Computed values

| formula | symmetry | experimental value | functional | remark | result |
|---|---|---|---|---|---|
| CsCdAuS2 | Cmme, no. 67 | - | HSE06 | - | calculated Eg^dir 3.32 eV |
| CsCuO | Cmcm, no. 63 | - | r²SCAN | - | ΔHf -1.07 eV per atom |
| Mn(OH)4 | Pc, no. 7 | - | r²SCAN+rVV10 | - | density 3.24 g/cm3; E_hull (compound itself excluded from the hull) 74 meV atom⁻¹; E_coh 4.02 eV per atom |
| Cs2NaInI6 | Fm-3m, no. 225 | - | HSE06 | - | calculated band gap Eg 1.57 eV |
| AlCr2AsO8 | Imm2, no. 44 | - | r²SCAN | - | total magnetic moment per atom 0.33 μB per atom |
| KLaTe2 | R-3m, no. 166 | - | r²SCAN | - | clamped-ion permittivity ε∞ computed with the r2SCAN functional 5.66 |
| ScPd6Cu | Fm-3m, no. 225 | - | r²SCAN | - | total magnetic moment per atom 0.00 μB per atom |
| Bi3Mn4O12(NO3) | P312, no. 149 | - | r²SCAN+U+rVV10 | - | density 6.58 g/cm3; E_hull (compound itself excluded from the hull) -17 meV atom⁻¹ |
| U5C2OS2 | R3m, no. 160 | - | r²SCAN | the magnetic order is undecided | max. atomic moment 2.06 Bohr magnetons; magnetisation μ0M 0.46 T; absolute spin polarisation at the Fermi level 45 %; energy of the lowest non-ferromagnetic order relative to the ferromagnetic state -10 meV per magnetic atom |
| AgGaSeS | P21/c, no. 14 | AgGaSeS (alloy, I-42d): band gap = 2.33 eV (nanostructure, UV-vis absorption edge extrapolation) | PBE | - | calculated Eg^dir 0.92 eV |
| Ta2VCAs | Cmcm | - | r²SCAN | - | density 11.99 g/cm3; E_hull (compound itself excluded from the hull) 74 meV atom⁻¹; E_coh 6.82 eV per atom; Fermi-level density of states 0.53 per eV per atom |
| Li2Ti2NbF15 | I4/m | - | r²SCAN+rVV10 | - | volume 12.7 A^3/atom |